First-principles data

According to r2SCAN, Ga3P2As in P3m1, No. 156 ((0001) biaxial strain, ε = +1.5%) has a computed minimum direct energy gap of 1.491 eV. At the HSEsol level, ZrS2 in P2_1/m, No. 11 shows a computed minimum direct energy gap of 1.936 eV. At the PBEsol level, CdAg2SiTe4 in I-42m, No. 121 shows a computed minimum direct energy gap of 0.229 eV. At the HSE06 level, Ga3InP2As2 in R3m, No. 160 shows a computed minimum direct energy gap of 1.003 eV. At the SOGGA level, In2RbKAs2O in Cm, No. 8 (+0.75% shear deformation between [010] and [100]) shows a computed minimum direct energy gap of 0.789 eV. At the GW (G₀W₀@r²SCAN) level, α-PtO2 in P6_3mc, No. 186 ((0001) biaxial strain, ε = -2%) shows a computed minimum direct energy gap of 3.395 eV. According to LDA, Ge2STe in R3m, No. 160 (under 2 GPa) (remark: doubtful: the gap is so narrow that the bands may be crossed or inverted) has a computed minimum direct energy gap of 0.147 eV. According to evGW0@PBEsol, ZnSiN2 in I-42d (at 10 GPa) has a computed minimum direct energy gap of 4.900 eV. According to HISS, Al3GaN3P in Cm, No. 8 has a computed minimum direct energy gap of 1.332 eV. According to HSE06, In3AlP3Sb in Pm, No. 6 (+1.2% uniaxial strain parallel to [100]) has a computed minimum direct energy gap of 0.850 eV, a strain energy of 0.745 meV per atom and a σ (uniaxial, tension positive) of 0.771 GPa. According to LC-ωPBE, RbAlSe2 in R-3m has a computed minimum direct energy gap of 7.657 eV. At the PBEsol level, Cu4TiTe4 in I-42m (+0.75% uniaxial strain along [110]) shows a computed minimum direct energy gap of 1.168 eV. According to LDA, HgO in P3221 has a computed minimum direct energy gap of 1.191 eV. According to DD-RSH-CAM, Ag3SO4F in P-43m has a computed minimum direct energy gap of 6.057 eV. At the HSE06 level, MgGeN2 in P3m1, No. 156 (-1% uniaxial strain parallel to [0001]) shows a computed minimum direct energy gap of 1.484 eV. When MgGeN2 (Pna21) is measured, the band gap is 4.28 eV (film, optical transmittance). At the PBEsol level, Al3ScInN5 in R3m, No. 160 (lattice fixed to that of InGaAl3N5) shows a computed minimum direct energy gap of 1.631 eV. According to r²SCAN+rVV10, AlGa2InP4 in Cm, No. 8 has a computed minimum direct energy gap of 1.976 eV. At the HSE06 level, MgCu2SiS4 in I-42m, No. 121 (lattice fixed to that of Cu2CdSiS4) shows a computed minimum direct energy gap of 2.852 eV. In the lab, unstrained MgCu2SiS4 (Pmn21) shows a band gap of 3.2 eV (powder, UV/Vis/NIR diffuse reflectance). According to GW (G₀W₀@PBEsol), Al2B3N5 in R3m, No. 160 has a computed minimum direct energy gap of 5.162 eV. At the r²SCAN+SOC level, Zn7S3Te4 in Imm2, No. 44 (+4.5% shear deformation between [001] and [100]) shows a computed minimum direct energy gap of 0.973 eV. According to LDA, HgMgS2 in R-3m, No. 166 ((0001) biaxial strain, ε = +0.5%) has a computed minimum direct energy gap of 1.987 eV. According to DSH, LaAuO2 in R-3m, No. 166 (lattice fixed to that of AgLaO2) has a computed minimum direct energy gap of 5.237 eV. According to CAM-B3LYP, Be4CdS2Se3 in Imm2, No. 44 (+1.5% uniaxial strain parallel to [010]) has a computed minimum direct energy gap of 6.094 eV. According to HSE06, Al2In3P3As2 in R3m, No. 160 has a computed minimum direct energy gap of 1.439 eV and a hole conductivity effective mass (directional harmonic mean) of 0.233 m0.